## Er-Co-Bi compound Er$_3$Co$_3$Bi$_4$ in I$\bar{4}$3d, No. 220
GGA-PBE results
a-axis length: 9.674 Å

## palmierite-type Sr$_3$P$_2$O$_8$, +2% uniaxial strain along [11-20], other dimensions held
GGA-PBEsol results
reciprocal of the direction-averaged inverse hole effective mass: 2.030 mₑ
energy relative to the unstrained structure: 2.123 meV atom⁻¹
uniaxial stress (+ tensile, − compressive): 2.745 GPa

## MgPbO$_2$ (magnesium lead oxide) in P4mm, No. 99, at 3 GPa
GGA-PBE results
theoretical band gap: 1.56 eV

## BiNiO2F2 in C2/c
PBE+U results
V/N: 13.3 Å³ per atom

## GaVC2 in P3m1, trigonal, biaxially strained by -1% in the (0001) plane
r²SCAN results
remark: doubtful: the average over energy may be far from the value at the Fermi level itself, and can even change the other way
electronic DOS in a window of about ±0.4 eV centered on the Fermi energy: 0.308 states/eV per atom

## Mn-Fe-Pd-Ni compound MnFe$_2$Pd$_3$Ni$_6$ in Pmm2, No. 25, +0.8% biaxial strain in the (001) plane
vdW-DF-C09 results
electronic DOS in a window of about ±0.4 eV centered on the Fermi energy: 0.816 states/eV per atom
spin polarization around the Fermi energy: -41.18 %
maximum spin magnetic moment on a single atom: 3.361 Bohr magnetons

## GeSi$_3$ in Pmn2$_1$, No. 31, -1.5% biaxial strain in the (001) plane
GGA-PBEsol results
remark: doubtful: the k-points may have missed a band edge, or a crossing of bands
conduction-band effective mass: 0.42 mₑ

## NaF$_2$H in R$\bar{3}$m, No. 166
revTPSS results
V/N: 12.1 Å³ per atom
expt.: volume 11.98 Å³/atom (diffraction)

## TaNbO$_5$ (tantalum niobium oxide) in P2$_1$/m, No. 11, +3% biaxial strain in the (001) plane, other dimensions held
HSE06@PBE results
theoretical smallest direct gap: 3.703 eV

## ZrGeO4 in P-4m2, on the lattice of ZrNbO4
GGA-PBEsol results
average nearest-neighbor distance: 1.995 Å
average distance from the Ge site to its 8 nearest neighbors: 2.179 Å

## CoCuAl5 in Cm, -0.5% biaxial strain in the (010) plane
LDA results
electronic DOS in a window of about ±0.2 eV centered on the Fermi energy: 0.440 states/eV per atom

## Al3GaP4 in P-43m
GGA-PBEsol results
E$_f$: -0.53 eV per atom

## Hf$_2$Ti$_2$VN$_5$ (hafnium titanium vanadium nitride) in C2/m, No. 12, -1% biaxial strain in the (001) plane
GGA-PBEsol results
electronic DOS in a window of about ±0.2 eV centered on the Fermi energy: 0.392 states/eV per atom
energy relative to the unstrained structure: 4.021 meV atom⁻¹
half-trace of the in-plane stress tensor (compression negative): -6.240 GPa

## InGaNAs in R3m, No. 160
LDA results
electronic DOS in a window of about ±0.2 eV centered on the Fermi energy: 0.116 states/eV per atom

## SiO$_2$ in C222$_1$, No. 20
non-SCC DFTB (tight binding) results
V/N: 13.9 Å³ per atom
expt.: volume 15.08 Å³/atom (diffraction)

## NbOSe in Cmmm, No. 65
GGA-PBEsol results
electronic DOS in a window of about ±0.2 eV centered on the Fermi energy: 0.525 states/eV per atom